Calculations on tetragonal CsRbH₂Cl₄ (#97) (at 0.5 GPa) with PBEsol yield a volume of 26.4 Å³/atom.
Calculations on monoclinic Sr₂MgO₂I₂ (#12) (+2% biaxial strain in the (001) plane) with PET-OMat-S (machine-learned potential) yield an E(ε) − E(0) of 4.994 meV per atom and a ⟨σ∥⟩ (tension positive) of 1.524 GPa.
Calculations on monoclinic InAlPSb (#11) with PBEsol yield a B0 of 41 GPa.
With HSE06+D3, we obtain for triclinic C₈H₁₆N₂O₈S₂ (#2) (at 3 GPa) a volume of 8.2 Å³/atom. As measured, C8H16N2O8S2 (P-1) at ambient pressure has a volume of 9.32 Å³/atom (295 K, diffraction).